Simulation summary

* ordered Sc0.5Al0.5N (C2/m): GGA-PBEsol volume per atom 11 Å³/atom
* calcium cobalt silicide CaCo2Si2 (I4/mmm), +3% [110] uniaxial strain, lateral dimensions fixed: DFT-LDA N(E) within ~0.2 eV of EF 0.547 states/eV per atom
* zirconium sulfide ZrS3 (P21/m): GFN1-xTB (tight binding) (remark: doubtful: it relaxed to a cell whose proportions differ from the given one's by over 8%) calculated band-gap energy 1.0 eV; vs experiment: optical gap = 2.2 eV (ZrSe3 type, optical absorption)
* scandium platinum silicide ScPt2Si2 (I4/mmm), lattice parameters set to ScNi2Si2 values: WC N(E) within ~0.2 eV of EF 0.416 states/eV per atom
* Ag-Sn compound Ag5Sn (R32): HSE volume per atom 19 Å³/atom
* CdGaSbS (R3m), -2.4% isotropic strain within the (11-20) plane: HSE calculated minimum direct band gap 0.886 eV, elastic strain energy 12.01 meV atom⁻¹, half-trace of the in-plane stress tensor (compression negative) -2.747 GPa
* ordered Mg0.75Zn0.25Se (R-3m): HSE calculated band-gap energy 1.7 eV
* SrAlInSnO6 (R3): GGA-PBEsol polycrystalline transverse sound velocity 3.245 km/s, Debye temperature (elastic) 442.5 K
* Ta-Co-Cu compound Ta2Co3Cu (R-3m), +6.75% [0001]/[1-100] shear strain: HSE (remark: without LO-TO splitting) highest phonon wavenumber at q = 0 (without LO–TO splitting) 434 cm^-1
* MnTiF6 (Fm-3m), -2% uniaxial strain along [111]: MS-B86bl maximum spin magnetic moment on a single atom 4.624 Bohr magnetons, elastic strain energy 1.051 meV atom⁻¹, uniaxial tensile stress (negative in compression) -0.796 GPa
* CdCuTeF (P4/nmm): SCAN+rVV10 calculated band-gap energy 0.0 eV
* TeO2 (Fdd2), at a pressure of 10 GPa: r²SCAN volume per atom 13 Å³/atom; vs experiment: TeO2 (P41212) at ambient pressure: volume = 14.66 Å³/atom (diffraction)